{"compound": "La2Cu6Al", "space_group": "P-3m1", "method": "r2SCAN", "formation energy [eV per atom]": -0.2}
{"compound": "Sn4Se3SC4N4F4", "space_group": "Pm", "system": "+1.5% biaxial strain in the (001) plane", "method": "r2SCAN+rVV10", "longest F bond length in the first coordination shell [Å]": 2.574, "ε_zz (z normal to the (001) plane) [%]": -2.097}
{"compound": "CsPbI3", "space_group": "Cmcm", "system": "on the lattice of TlPbI3", "method": "AM05", "theoretical band gap E_g [eV]": 2.2}
{"compound": "ScIr2Cd", "space_group": "Fm-3m", "method": "r2SCAN", "volume per atom [Å3/atom]": 17}
{"compound": "Zr8Co3Cu", "space_group": "C222", "method": "vdW-DF2", "volume per atom [Å3/atom]": 20}
{"compound": "LaFeCuAl5", "space_group": "Imm2", "method": "optB88-vdW", "volume per atom [Å3/atom]": 18}
{"compound": "PdPt2SbTe", "space_group": "P21/m", "method": "HSE06", "remark": "doubtful: the cells may differ in a second way, such as a distortion that only some of them made, so their differences needn't come from the stated change", "electronic density of states near the Fermi level (within about 0.2 eV) [states/eV per atom]": 0.317}
{"compound": "TiTa2Mo5", "space_group": "I4/mmm", "system": "-0.8% uniaxial strain along [110]", "method": "PBEsol", "theoretical band gap E_g [eV]": 0.0}
{"compound": "indium disilicate", "space_group": "C2/m", "system": "+1.6% strain along [001], no Poisson relaxation", "method": "PBEsol", "total energy per atom referenced to zero strain [meV atom⁻¹]": 1.905, "stress along the uniaxial loading direction (positive for tension) [GPa]": 3.613}
{"compound": "MnFe8Ni3", "space_group": "Pmmm", "system": "under an applied pressure of 7.5 GPa", "method": "r2SCAN", "lattice parameter along the a axis [Å]": 3.975, "cell parameter along the b axis [Å]": 3.999, "c [Å]": 8.509, "mass density [g cm⁻³]": 8.322, "mean nearest-neighbour distance [Å]": 2.434, "shortest Ni nearest-neighbour distance [Å]": 2.434}
{"compound": "Sc6IrCo5", "space_group": "Cmmm", "system": "+4.5% uniaxial strain parallel to [001]", "method": "SevenNet-0 (machine-learned potential)", "total energy per atom referenced to zero strain [meV atom⁻¹]": 8.252, "stress along the uniaxial loading direction (positive for tension) [GPa]": 3.930}
{"compound": "NbSiSe", "space_group": "P4/nmm", "system": "under biaxial strain of -1.6% in the (001) plane", "method": "r2SCAN+D3(BJ)", "ε_zz (z normal to the (001) plane) [%]": 1.593}
{"compound": "zinc silicate-II", "system": "-2% uniaxial strain parallel to [001]", "method": "TPSS", "remark": "doubtful", "hole eff. mass (directional harmonic avg.) [m_0]": 2.668}
{"compound": "URu2Si2", "space_group": "I4/mmm", "method": "HSE06", "remark": "not the ground state; doubtful", "volume per atom [Å3/atom]": 16, "experimental value": "volume 16.32 Å³/atom (diffraction)"}
{"compound": "Sr4CaS5", "space_group": "I4/mmm", "method": "WC", "single-crystal elastic constant C13 [GPa]": 18.98, "single-crystal elastic constant C33 [GPa]": 131.4, "single-crystal elastic constant C44 [GPa]": 26.83, "Poisson's ratio ν_H in the Hill approximation": 0.236, "longitudinal wave speed c_L in a polycrystal [km/s]": 5.452, "transverse elastic wave velocity in the polycrystal [km/s]": 3.206}
{"compound": "akimotoite (magnesium metasilicate)", "system": "-4.5% strain along [1-100], no Poisson relaxation", "method": "r2SCAN", "conduction-band effective mass [m_0]": 0.42}
{"compound": "C5FeO5", "space_group": "C2/c", "system": "at 1 GPa", "method": "TASK", "conduction-band effective mass [m_0]": 4.22}
{"compound": "TaCu2", "space_group": "I4/mmm", "method": "optB88-vdW", "electronic density of states near the Fermi level (within about 0.2 eV) [states/eV per atom]": 0.802, "mean Fermi velocity ⟨v_F⟩ [10⁵ m/s]": 5.346}
{"compound": "CsIO3", "space_group": "R3m", "system": "-2.4% biaxial strain in the (0001) plane", "method": "BLYP", "volume per atom [Å3/atom]": 23, "experimental value": "unstrained CsIO3 (R3m): volume 20.37 Å³/atom (296 K, diffraction)"}
{"compound": "CrPt4", "space_group": "P-1", "system": "-3.6% biaxial strain in the (100) plane", "method": "MGGAC", "magnetic moment [μB per atom]": 0.0}
{"compound": "GaBPAs", "space_group": "R3m", "system": "under biaxial strain of +1.2% in the (0001) plane", "method": "BEEF-vdW", "volume per atom [Å3/atom]": 18}
{"compound": "VW5Sn2", "space_group": "P-4m2", "method": "MACE-MPA-0 (machine-learned potential)", "polycrystalline shear modulus in the Voigt-Reuss-Hill approximation [GPa]": 100.2, "Young's modulus (Voigt–Reuss–Hill average) [GPa]": 268.8, "single-crystal elastic constant C11 [GPa]": 505.2, "single-crystal elastic constant C12 [GPa]": 181.7, "single-crystal elastic constant C13 [GPa]": 169.7, "single-crystal elastic constant C33 [GPa]": 479.5}
{"compound": "PdCu4", "space_group": "Immm", "method": "PET-OMAD-S (machine-learned potential)", "polycrystalline shear modulus in the Voigt-Reuss-Hill approximation [GPa]": 49.40, "Young's modulus (Voigt–Reuss–Hill average) [GPa]": 134.4, "Poisson's ratio ν_H in the Hill approximation": 0.360, "longitudinal wave speed c_L in a polycrystal [km/s]": 4.770, "transverse elastic wave velocity in the polycrystal [km/s]": 2.228, "elastic-constant Debye temperature T_D [K]": 325.9}
{"compound": "Mo3Al4", "space_group": "I4/mmm", "system": "in the unit cell of Fe3Al4", "method": "HSE06", "electronic density of states near the Fermi level (within about 0.2 eV) [states/eV per atom]": 0.379}